Calculated properties

Within PET-OMat-S (machine-learned potential), Ba2Sr2Cu (P4/mmm) is found to have an elastic stiffness constant C44 of 7.98 GPa, a Poisson's ratio from the Hill-averaged bulk and shear moduli of 0.245, a longitudinal wave velocity of the polycrystalline aggregate of 2.648 km/s, a polycrystalline transverse sound velocity of 1.538 km/s and a θD from elastic constants of 138.3 K.
Within PET-OMat-S+D3(BJ) (machine-learned potential), monoclinic K₄SnGeSe₂Te₂ (Pm) is found to have a wavenumber of the lowest-lying optical phonon at the Brillouin zone centre (negative if imaginary) of 40.76 1/cm.
Within GGA-PBEsol, orthorhombic Zr₂Zn₃In (Pmm2) is found to have an average volume per atom of 17.8 Å^3/atom.
Experiment gives SiO2 (P42/mnm) at ambient pressure a highest zone-centre phonon of 966.2 cm⁻¹ (Raman). pyrite-type SiO₂ (pressurized to 1.5 GPa) was studied in GGA-PBEsol (remark: without LO-TO splitting), where its top zone-centre optical mode equals 810 1/cm.
Within LDA+SOC, orthorhombic CuIr₃ (Cmmm) (+2.4% uniaxial deformation along [100]) is found to have a calculated band gap of 0.00 eV.
Ga4PAs2Sb (Pmm2) was studied in PBE0, where its calculated band gap equals 1.68 eV.
tetragonal GaAl₂P₂As (I-4m2) ((001) plane strained biaxially by +3%) was studied in GFN1-xTB (tight binding), where its strain energy per atom equals 10.77 meV/atom and its half-trace of the in-plane stress tensor (compression negative) equals 2.496 GPa.
Within r2SCAN meta-GGA, Au2Ga2Te3Se (C2) (-2.4% biaxial strain in the (001) plane) is found to have a maximum distance from Te to its first-shell neighbors of 2.733 Å and a strain component in the direction normal to (001) of 2.647 %.
Within DFT-LDA, monoclinic LaY₃Ni₄ (Cm) (remark: doubtful: it includes the strain energy of another functional's geometry) is found to have an excess enthalpy over a mechanical mixture of Cmcm LaNi and Cmcm YNi of 8.558 meV/atom.
orthorhombic SrTaNO₂ (Ima2) was studied in PET-OMAD-S (machine-learned potential), where its wavenumber of the lowest-lying optical phonon at the Brillouin zone centre (negative if imaginary) equals -62.10 1/cm.
tetragonal NaIn₃P₂Te₂ (P-4m2) was studied in DFT-LDA, where its average volume per atom equals 30.2 Å^3/atom.
monoclinic YAuSe₂ (C2/m) was studied in HSE06 hybrid DFT, where its wavenumber of the lowest-lying optical phonon at the Brillouin zone centre (negative if imaginary) equals 55.10 1/cm.
orthorhombic CsNa₂Bi (Pmmn) (-0.5% uniaxial deformation along [010]) was studied in MACE-MPA-0 (machine-learned potential), where its strain energy per atom equals 0.028 meV/atom and its uniaxial stress (+ tensile, − compressive) equals -0.046 GPa.
Within HSE06 hybrid DFT, cubic VRuRhZn (F-43m) (remark: without LO-TO splitting) is found to have a top zone-centre optical mode of 246 1/cm.
Within AM05, orthorhombic BaCu₂In (Pmma) is found to have a density of states N(E) averaged over approximately EF ± 0.4 eV of 0.572 states/eV per atom.
Cd2Zn2SeTe3 (R3m) was studied in HSE06 hybrid DFT, where its calculated lowest direct band-gap energy E_dir equals 1.061 eV and its hole effective mass (harmonic mean over directions) equals 0.266 m₀.
tetragonal Ti₂MoNbRu₄ (P4/mmm) was studied in MACE-MPA-0 (machine-learned potential), where its elastic stiffness constant C44 equals 61.03 GPa, its Poisson's ratio from the Hill-averaged bulk and shear moduli equals 0.418, its longitudinal wave velocity of the polycrystalline aggregate equals 5.379 km/s, its polycrystalline transverse sound velocity equals 2.023 km/s and its θD from elastic constants equals 276.8 K.
trigonal ordered Sn₀.₆Ge₀.₄S₂ (P-3m1) was studied in vdW-DF3-opt1, where its calculated lowest direct band-gap energy E_dir equals 0.967 eV.
thortveitite-type In₂Si₂O₇ (-0.8% uniaxial deformation along [010]) was studied in GW (G0W0 from r2SCAN), where its calculated band gap equals 5.31 eV.
Within HSEsol+SOC, Pb4SnSe2Te3 (R3m) (-1.5% biaxial strain in the (0001) plane) is found to have a calculated band gap of 0.00 eV.
Within HSE06 hybrid DFT, Sc4PAsSb2 (P2/m) is found to have an average volume per atom of 22.2 Å^3/atom.
Within r2SCAN meta-GGA, B19 TiPd (Pmma) (+1.12% shear strain between [001] and [100]) is found to have a density of states N(E) averaged over approximately EF ± 0.2 eV of 1.049 states/eV per atom, a Fermi-surface average of vF of 3.223 10⁵ m/s, a strain energy per atom of 0.171 meV/atom and a shear stress of 0.363 GPa.
orthorhombic KCaI₂Br (Cmcm) was studied in GGA-PBEsol, where its longitudinal wave velocity of the polycrystalline aggregate equals 2.803 km/s, its polycrystalline transverse sound velocity equals 1.543 km/s and its θD from elastic constants equals 154.7 K.
Within r2SCAN meta-GGA, tetragonal B₄CO₄ (I-4) is found to have a wavenumber of the lowest-lying optical phonon at the Brillouin zone centre (negative if imaginary) of 487.0 1/cm.
orthorhombic Ca₃MgO₄ (Cmmm) (-1.6% uniaxial deformation along [001]) was studied in r2SCAN+D3(BJ), where its calculated band gap equals 4.41 eV.
Zr2Zn3Ge (Pmm2) was studied in SG4, where its density of states N(E) averaged over approximately EF ± 0.2 eV equals 0.414 states/eV per atom.
Within r2SCAN meta-GGA, Al3Si2N3O4 (I-4m2) is found to have an E_f of -1.39 eV atom⁻¹.
monoclinic ordered W₀.₅Mo₀.₅Ge₂ (C2/m) was studied in GGA-PBEsol, where its average volume per atom equals 14.9 Å^3/atom.
Within GGA-PBEsol, tetragonal B₂CTe (I-42d) is found to have an E_f of 0.45 eV atom⁻¹.
Within HSE06 hybrid DFT, trigonal ScNi₂P₂ (P-3m1) (remark: doubtful: it includes the strain energy of another functional's geometry) is found to have an E_f of -0.93 eV atom⁻¹.
cubic Zr₃N₄ ((001) plane strained biaxially by +1%) was studied in r2SCAN meta-GGA (remark: without LO-TO splitting), where its top zone-centre optical mode equals 673 1/cm.
monoclinic In₃GaTeS₃ (Pm) was studied in r2SCAN meta-GGA, where its average volume per atom equals 26.2 Å^3/atom.